Calculated properties

BaHAt (P4/nmm) by r²SCAN+rVV10 -> net magnetization 0.0 μ_B/atom
TlAlAs2O6 (R3) by r²SCAN+rVV10 -> calculated smallest direct band-gap energy Eg,dir 3.20 eV
NiPtCl6 (R-3) by r²SCAN+U -> volumetric mass density 4.66 g/cc, energy above the lowest-energy combination of other phases 131 meV per atom
Rb2AgNbS4 (Fddd) by r²SCAN+rVV10 -> atomic volume 29 A^3/atom [lab value: volume = 29.60 Å³/atom (diffraction)]